First-principles data

We ran PET-OMat-S (machine-learned potential) on L12 Pd3Fe [Pm-3m] and found that its atomic volume is 14.7 Å³/atom.

When CrTi2ZrN4 [R3m] is calculated with SevenNet-0 (machine-learned potential), the atomic volume is 10.2 Å³/atom.

When Rh4Ni5 [I4/mmm] is calculated with SevenNet-0 (machine-learned potential), the atomic volume is 12.5 Å³/atom.

We ran DFT-PBEsol on Ti3MoC3N [R3m] and found that its atomic volume is 9.8 Å³/atom.

When BaAu2AlSn [P4/nmm] is calculated with DFT-r2SCAN, the atomic volume is 24.4 Å³/atom.

When Cd3Zn3S2TeSe3 [Pm] is calculated with PET-OMAD-S (machine-learned potential), the atomic volume is 24.9 Å³/atom.

We ran DFT-PBEsol on Al6P5As [C2] and found that its atomic volume is 20.8 Å³/atom.

When Pd3AgCu3AuIn4 [P3m1] is calculated with DFT-r2SCAN, the atomic volume is 16.6 Å³/atom.

We ran DFT-HSE06 on MgH2OCl2 [Pnma] and found that its atomic volume is 15.6 Å³/atom.

When Ta2ZnBr6 [C2/m] is calculated with rev-vdW-DF2, the atomic volume is 24.3 Å³/atom.

We ran DFT-r2SCAN on BaRh2Zn [R3m] and found that its atomic volume is 23.2 Å³/atom.

When KNaZnO2 (P21/c) is measured, the volume is 15.13 Å³/atom (diffraction). When KNaZnO2 [C2/c] is calculated with DFT-PBEsol, the atomic volume is 14.9 Å³/atom.

We ran PET-OMAD-S (machine-learned potential) on CdZn2Se3 [P31m] and found that its atomic volume is 24.2 Å³/atom.

When TiSnS3Se [Imm2] is calculated with DFT-r2SCAN, the atomic volume is 23.0 Å³/atom.

When IrPdSi2 [Pmc21] is calculated with r2SCAN+SOC, the atomic volume is 14.5 Å³/atom.

We ran DFT-PBEsol on Ti6VFe2Pt3N3 [C2/m] (remark: doubtful: it relaxed to a cell whose proportions differ from the given one's by over 8%) and found that its atomic volume is 12.4 Å³/atom.

When B7N4P3 [Cm] is calculated with rVV10, the atomic volume is 12.1 Å³/atom.

We ran DFT-PBEsol on FeOs2RuAl8 [Pm] and found that its atomic volume is 13.6 Å³/atom.

We ran SevenNet-0 (machine-learned potential) on MnFe2Pt4Ni4 [Immm] and found that its atomic volume is 13.2 Å³/atom.

We ran DFT-PBEsol on ordered Ba0.5Sr0.5In2O4 [Pm] and found that its atomic volume is 15.2 Å³/atom.

We ran DFT-PBEsol on ordered Ga1.5Al0.5NP [Cm] and found that its atomic volume is 15.5 Å³/atom.

When Cs2Zn2STe2 [C2/m] is calculated with PET-OMat-S (machine-learned potential), the atomic volume is 35.5 Å³/atom.

When In4Sn4Bi3Sb [P-43m] is calculated with DFT-r2SCAN, the atomic volume is 33.3 Å³/atom.

We ran DFT-r2SCAN on Ag2AlGaS2Te2 [C2] and found that its atomic volume is 25.6 Å³/atom.

When ZrRuNiIn [F-43m] is calculated with DFT-PBEsol, the atomic volume is 15.9 Å³/atom.

When Sr2CuAgZn [Cm] is calculated with DFT (LDA), the atomic volume is 23.2 Å³/atom.

When Hf2Te3 [R-3] is calculated with PET-OMAD-S (machine-learned potential), the atomic volume is 26.9 Å³/atom.

We ran DFT-r2SCAN on ordered Cs0.25K0.25Na2.5As [C2/m] and found that its atomic volume is 32.0 Å³/atom.

We ran DFT-r2SCAN on Y2PdAg [P4/mmm] and found that its atomic volume is 22.6 Å³/atom.

We ran DFT-PBEsol on SnC7 [P-43m] and found that its atomic volume is 8.0 Å³/atom.

When GaAlBSb3 [Imm2] is calculated with HISS, the atomic volume is 24.7 Å³/atom.

We ran DFT-HSE06 on Sr2Cd2P3 [C2/m] and found that its atomic volume is 24.5 Å³/atom.